| Crystal | Symmetry | Functional | Largest atomic magnetic moment [μ_B] | Magnetization [T] | Energy of the lowest non-ferromagnetic order relative to the ferromagnetic state [meV per magnetic atom] | experiment |
|---|---|---|---|---|---|---|
| LiMnO(PO₄) | P1̄ | r2SCAN+U | 2.43 | 0.00 | -25 | - |
| perovskite InCrO₃ | - | r2SCAN+rVV10 | 2.37 | 0.00 | -25 | ordered moment = 2.5 μB (for Cr, at 1.5 K, by neutron diffraction, on a polycrystal) |